CsNbN2 (Fd-3m): calculated and measured properties

Lattice constant a
- measured: 8.74 Å (single crystal, single-crystal X-ray diffraction)
- calculated, HSE06: 8.858 Å